Calculated properties

compound; space group; case; method; ΔH_f [eV atom⁻¹]; experimental value
monoclinic Sn4SbSe7; Cm; -; r²SCAN+rVV10; -0.39; -
Nb2Ga0.5Sn0.5C; P6_3/mmc; randomly mixed alloy; r2SCAN meta-GGA; -0.55; -
Ba1.125Sr1.875GeO; Pnma; randomly mixed alloy; r²SCAN+rVV10; -1.59; -
monoclinic PdRhSe4; P2/m; -; r²SCAN+rVV10; -0.41; -
Be0.967V0.033Te; F-43m; randomly mixed alloy; r2SCAN meta-GGA; -0.45; -
AsP; C2/m; -; r²SCAN+rVV10; 0.03; -
orthorhombic Pt2Te; Cmcm; -; r²SCAN+rVV10; -0.16; -
Mg2Si0.743Sn0.257; Fm-3m; randomly mixed alloy; r2SCAN meta-GGA; -0.21; -
Sr2NiMoO6; I4/m; -; r²SCAN+U; -2.50; formation enthalpy = -2418 kJ/mol (powder, 298.15 K, drop solution calorimetry)
Bi2Fe1.5Al2.5O9; Pbam; random alloy; r²SCAN+U; -2.30; -
orthorhombic BiNbO4; Cmc2_1; -; r2SCAN meta-GGA; -2.28; -
Ba0.233Sr0.767S3; P-421m; random alloy; r²SCAN+rVV10; -1.25; -